Calculated properties

With an optimally tuned hybrid (PBE-based, with a spin-orbit correction), we obtain for zinc aluminate spinel a computed band gap indirectness (E_dir − Eg) from the optimally tuned hybrid of 0.00 eV.
With DFT (r2SCAN), we obtain for Sc₁₂Ni₅In [Immm] a density of 4.44 g/cm3, a signed distance to the hull of all other phases (positive above) of -5 meV/atom, a crystal binding energy relative to isolated atoms of 4.47 eV/atom and a total density of states (TDOS) at EF of 0.93 per eV per atom.
With hybrid DFT (HSE06), we obtain for indium titanate [Pnma] a static dielectric constant ε0 of 22.5.
With r²SCAN+rVV10, we obtain for B4 magnesium sulfide an average volume per atom of 22.5 Å³ per atom. Measurements on MgS (Fm-3m) find a volume of 17.61 Å³/atom (diffraction).
Calculations on YSe5 [Cmcm] with r²SCAN, intrinsic part, bands filled at 300 K yield a r2SCAN spin Hall conductivity with spin polarization parallel to the spin current of 121 ħ/e S/cm and a r2SCAN SHC of 93 ħ/e S/cm.
With DFT (r2SCAN), we obtain for Hf₂Pd(211) [I4/mcm] a specific surface energy of 1.79 J/m2.
Calculations on Cu3TaTe4 [P-43m] with DFT (r2SCAN) yield a K0 of 34 GPa.
Calculations on SrScSi₄N₇ [P6₃mc] with Meep, on r²SCAN with the gap of HSE06 yield a wire grid polarizer contrast ratio at 193 nm of 18.9 dB and a wire-grid polarizer transmittance at 193 nm of 37 %.
With DFT (r2SCAN), we obtain for InSbSe4 [P2/m] a nuclear quadrupole coupling constant (NQCC) of ¹²¹Sb of 2.60 mm/s.
With r²SCAN+rVV10, we obtain for ordered CuGa₀.₅Al₀.₅Te₂ [I4̄] (temperature: 300) a phonon thermal conductivity along the c axis at 300 K from r2SCAN Boltzmann transport calculations of 12.08 W/mK.
Calculations on CdGa₄Sb₄Se [R3m] with Boltzmann equation in r²SCAN+rVV10 yield an off-diagonal fraction κOD/κL at 300 K (BTE, r2SCAN) of 0.80 %, a ratio of κL in the most conductive direction to that in the least conductive at 300 K (Boltzmann transport, r²SCAN) of 1.66, a lattice thermal conductivity along the least conductive direction at 300 K (BTE, r2SCAN) of 7.74 W/mK, a mean relative phonon linewidth at 300 K (BTE, r2SCAN) of 0.92 % and a r²SCAN+rVV10 κl,avg at T = 300 K of 11.13 W/mK.
Calculations on the (001) surface of Ti4V3Mn5 [Amm2] with DFT (r2SCAN) yield a specific surface energy of 2.31 J/m2.